1. orthorhombic sodium pentafluorotellurate(IV) in Pnma, #62: DFT-r2SCAN nearest neighbours (Te–F) 1.90 Å, nearest neighbours (Na–F) 2.25 Å
2. orthorhombic Cs2Zn3S4 in Ibam, #72, electrons: HSE06 + spin-orbit coupling Seebeck coefficient at 600 K (doping 1e+18 per cm³) -476 μV/K, Seebeck coefficient at 600 K (doping 1e+19 per cm³) -288 μV/K, Seebeck coefficient at 600 K (doping 1e+20 per cm³) -140 μV/K
3. MoAlB MAB phase, B 1s core level: DFT-HSE06 binding energy from the Fermi level 188.77 eV
4. orthorhombic MoNi3 in Pmmn, #59: DFT-r2SCAN nearest neighbours (Ni–Ni) 2.47 Å, nearest neighbours (Mo–Ni) 2.49 Å
5. δ-Ni2Al3 in P-3m1: DFT-r2SCAN vibrational free energy (50 K) 48 meV/atom, vibrational free energy (100 K) 46 meV/atom, vibrational free energy (200 K) 37 meV/atom, vibrational free energy (298 K) 17 meV/atom, vibrational free energy (600 K) -82 meV/atom, vibrational free energy (1000 K) -271 meV/atom
6. Sr2AlGeP in P21/m, at 600 K: r2SCAN+rVV10 lattice thermal conductivity 1.3 W/(m K), isotopically pure lattice thermal conductivity 1.3 W/(m K), lattice thermal conductivity in 100 nm grains 1.1 W/(m K), lattice thermal diffusivity 0.91 mm²/s, isochoric heat capacity 1.43 MJ/(m³ K), heat capacity weighted anharmonic linewidth percent of frequency 3.4
7. triclinic Ge4SeS3 in P-1, #2: DFT-r2SCAN Frohlich binding (hole) 25 meV, Frohlich binding (electron) 16 meV
8. orthorhombic AgMnSnS4 in Imma, #74, temperature: 600 K: DFT-r2SCAN lattice thermal conductivity 1.2 W/(m K), isotopically pure lattice thermal conductivity 1.2 W/(m K), lattice thermal conductivity in 100 nm grains 0.95 W/(m K), lattice thermal diffusivity 0.61 mm²/s, isochoric heat capacity 1.93 MJ/(m³ K), heat capacity weighted anharmonic linewidth percent of frequency 6.3
9. tetragonal AgCd2GaSe4 in I-42m, #121, electrons: r2SCAN + spin-orbit coupling Seebeck coefficient at 300 K (doping 1e+18 per cm³) -206 μV/K, Seebeck coefficient at 300 K (doping 1e+19 per cm³) -69 μV/K
10. rhombohedral MgAl2Se2S2 in R-3m, #166: r2SCAN+rVV10 and r2SCAN strongest infrared line 299 cm-1, strongest infrared line's intensity 1541 km/mol, total infrared intensity 2741 km/mol, highest polar longitudinal frequency 581 cm-1
11. cubic Mg6SiO8 in Fm-3m, #225, holes: HSE06 + spin-orbit coupling Seebeck coefficient at 600 K (doping 1e+18 per cm³) 859 μV/K, Seebeck coefficient at 600 K (doping 1e+19 per cm³) 661 μV/K, Seebeck coefficient at 600 K (doping 1e+20 per cm³) 462 μV/K, Seebeck coefficient at 600 K (doping 1e+21 per cm³) 263 μV/K
12. merenskyite (palladium ditelluride): r2SCAN+rVV10 highest mode slope 2.5 cm-1/GPa, highest mode Gruneisen parameter 0.79, bulk modulus 59 GPa; vs experiment: bulk modulus 62.9 GPa (trigonal layered CdI2-type, powder, 300 K, high-pressure XRD)
13. Dy2B4O9 in P-1: DFT-r2SCAN static dielectric constant 11.1
14. TmAgTe2 in P-421m: DFT-HSE06 undoped conductivity over relaxation time (a, 900 K) 0.00078 ×10¹⁸ per Ω m s, undoped conductivity over relaxation time (c, 900 K) 0.0015 ×10¹⁸ per Ω m s
15. tetragonal LaAl4 in I4/mmm, #139: DFT-r2SCAN (remark: without LO-TO splitting) highest zone-center phonon 369 cm⁻¹
16. monoclinic BaSrSiSe4 in P21/m, #11: r2SCAN+rVV10 (remark: has imaginary modes) most imaginary phonon frequency -18 cm-1, highest phonon frequency 460 cm-1, highest longitudinal phonon frequency at gamma 460 cm-1
17. BaCoRhO6 in P1: r2SCAN+U and HSE06 (remark: signs depend on the cell's orientation) piezoelectric strain coefficient (d21) 0.4 pC/N, piezoelectric strain coefficient (d22) -0.7 pC/N, piezoelectric strain coefficient (d23) 0.0 pC/N, piezoelectric strain coefficient (d24) 0.0 pC/N, piezoelectric strain coefficient (d25) 5.3 pC/N, piezoelectric strain coefficient (d26) 0.6 pC/N
18. hexagonal SrHfSi3O9 in P-6c2, #188: DFT-r2SCAN electron Frohlich coupling 2.77, electron polaron binding 176 meV, electron polaron mass 0.92 m_e, hole Frohlich coupling 7.84, mean longitudinal polar phonon 61 meV
19. MgCoFe4O8 in R3m: r2SCAN+U and HSE06 static dielectric constant 14.4
20. orthorhombic Na2B2S5 in Pnma, #62: DFT-r2SCAN mean phonon frequency (Na) 119 cm-1, mean phonon frequency (B) 649 cm-1, mean phonon frequency (S) 249 cm-1
21. trigonal Ca2Bi2Se5 in P-3m1, #164: r2SCAN+rVV10 highest phonon frequency 264 cm-1, highest longitudinal phonon frequency at gamma 264 cm-1, mean phonon frequency 126 cm-1, Debye temperature of the mean phonon frequency 242 K, widest phonon gap 0 cm-1, zero point energy 23.4 meV/atom
22. tetragonal Y2MgCu2 in P4/mbm, #127: DFT-r2SCAN vibrational free energy (50 K) 24 meV/atom, vibrational free energy (100 K) 19 meV/atom, vibrational free energy (200 K) -4 meV/atom, vibrational free energy (298 K) -39 meV/atom, vibrational free energy (600 K) -189 meV/atom, vibrational free energy (1000 K) -448 meV/atom
23. monoclinic BaBeSiO4 in Cm, #8: DFT-r2SCAN refractive indices for light polarised (at θ = 44° from z and φ = 180° from x) 1.664, refractive indices for light polarised (at θ = 46° from z and φ = 0° from x) 1.687, refractive indices for light polarised (along b) 1.690
24. cryolite-type potassium hexafluoroyttrate in P21/c, #14, holes: HSE06 + spin-orbit coupling (remark: The holes are so heavy that they may hop rather than move in bands, which the calculation assumes) Seebeck coefficient at 900 K (doping 1e+18 per cm³) 914 μV/K, Seebeck coefficient at 900 K (doping 1e+19 per cm³) 716 μV/K, Seebeck coefficient at 900 K (doping 1e+20 per cm³) 517 μV/K, Seebeck coefficient at 900 K (doping 1e+21 per cm³) 320 μV/K
25. trigonal BaMg5Sb4 in P-3m1, #164, temperature: 300 K: r2SCAN+rVV10 frequency below which heat is carried in 100 nm grains (50%) 60 cm-1, frequency below which heat is carried in 100 nm grains (90%) 117 cm-1
26. monoclinic europic chloride in P21/m, #11, temperature: 300 K: r2SCAN+rVV10 frequency below which heat is carried (50%) 40 cm-1, frequency below which heat is carried (90%) 154 cm-1
27. triclinic BiMnIn2S6 in P-1, #2: DFT-r2SCAN (remark: without LO-TO splitting) highest zone-center phonon 345 cm⁻¹
28. orthorhombic CuAlZrS4 in Imma, #74: DFT-r2SCAN (remark: without LO-TO splitting) highest zone-center phonon 395 cm⁻¹
29. monoclinic Rb2HPO4·2H2O in P21/c, #14: DFT-r2SCAN highest polar longitudinal frequency 3409 cm-1
30. trigonal YAl2Si2 in P-3m1, #164: DFT-r2SCAN resistivity rise at 300 K 0.39 % per K, resistivity at 77 K 1.9 μΩ cm, resistivity of 8nm wire along best of three axes at 300 K 20 μΩ cm, current weighted mean free path at 300 K 12 nm, Drude lifetime at 300 K 15 fs, electronic thermal conductivity by Wiedemann Franz at 300 K 49 W/(m K)
31. monoclinic thallium(I) metaphosphate in P21/c, #14, electrons: HSE06 + spin-orbit coupling Seebeck coefficient at 900 K (doping 1e+18 per cm³) -620 μV/K, Seebeck coefficient at 900 K (doping 1e+19 per cm³) -422 μV/K, Seebeck coefficient at 900 K (doping 1e+20 per cm³) -227 μV/K, Seebeck coefficient at 900 K (doping 1e+21 per cm³) -69 μV/K
32. rhombohedral Sr3CdIrO6 in R-3c, #167: DFT-r2SCAN calculated least direct gap 0.23 eV